compound & space group & case & expt. & theory & calculated band gap [eV] \\
\hline
Cu2CdSiSTe2Se & Cm & +2.4% shear strain between [100] and [010] & - & hybrid DFT (HSE06) & 1.26 \\
Al$_{3}$Ga & Pm$\bar{3}$m, No. 221 & - & - & SCAN & 0.00 \\
Ba$_{4}$S$_{3}$Te & Pm$\bar{3}$m, No. 221 & - & - & DFT-PBEsol & 1.77 \\
La$_{2}$O$_{2}$PSbZn$_{2}$ & P4mm, No. 99 & under uniaxial strain of +3% in the [100] direction, other dimensions fixed & - & sX-LDA & 0.44 \\
CuTa$_{2}$W$_{2}$ & C2/m, No. 12 & fixed Ta$_{2}$W$_{2}$Mo cell & - & r2SCAN+SOC & 0.00 \\
Ca$_{2}$PbSe$_{4}$Sr & P2/m, No. 10 & - & - & DFT (r2SCAN) & 2.60 \\
AsO$_{6}$SrV & P312, No. 149 & - & - & DFT (r2SCAN) & 1.96 \\
NaTlS & P4/nmm & - & - & DFT (r2SCAN) & 1.60 \\
EuZn & P4/mmm, No. 123 & - & - & PBEsol+SOC & 0.00 \\
AsIn$_{4}$P$_{2}$Sb & P3m1, No. 156 & -3% (0001) biaxial strain, out-of-plane dimension fixed & - & WC & 0.00 \\
MoN$_{4}$Zn$_{3}$ & Pmn2$_{1}$, No. 31 & biaxially strained by -1% in the (001) plane & - & vdW-DF-cx & 2.09 \\
GeRu$_{2}$SiY & I4mm, No. 107 & biaxially strained by +3% in the (001) plane & - & HSE12+SOC & 0.00 \\
Se$_{3}$Y$_{2}$ & Fddd, No. 70 & - & - & hybrid DFT (HSE06) & 2.16 \\
h-BN & - & shear strain of +1.5% between the [0001] and [1$\bar{1}$00] directions & unstrained BN (hexagonal layered, P63/mmc): band gap 6.08 eV (two-photon excitation spectroscopy) & GW (G0W0 from HSE06) & 6.45 \\
As$_{3}$BiCa$_{2}$Sr$_{2}$Zn$_{2}$ & Cm, No. 8 & - & - & hybrid DFT (HSE06) & 0.97 \\
SeTeZr & P6$_{3}$mc, No. 186 & - & - & DFT (LDA) & 0.00 \\
HfO$_{4}$ScTi$_{2}$ & P2/m, No. 10 & - & - & hybrid DFT (HSE06) & 0.00 \\
Mg$_{3}$O$_{4}$Zn & P4/nmm, No. 129 & biaxially strained by -0.75% in the (001) plane & - & DD-RSH-CAM & 6.37 \\
CdMgP$_{4}$Si$_{2}$ & I$\bar{4}$, No. 82 & - & - & HISS & 2.39 \\
Mg$_{2}$S$_{3}$SeZn$_{2}$ & Pm, No. 6 & ε_[010] = +1.6%, uniaxial & - & GLLB-SC & 4.01 \\
chalcopyrite CuInS$_{2}$ & I$\bar{4}$2d, No. 122 & - & band gap 1.5 eV (chalcopyrite) & GW (G0W0 from HSE06) & 1.04 \\
BaCuO$_{2}$SeSr & I4/mmm, No. 139 & - & - & DFT (r2SCAN) & 0.00 \\
RuW & Pmma, No. 51 & - & RuW (phase not stated): band gap 0 eV (a metal, no gap) & HSEsol+SOC & 0.00 \\
Cl$_{2}$HfI$_{4}$Rb$_{2}$ & C2/m, No. 12 & ε_[100] = -0.5%, uniaxial & - & HSEsol & 3.26 \\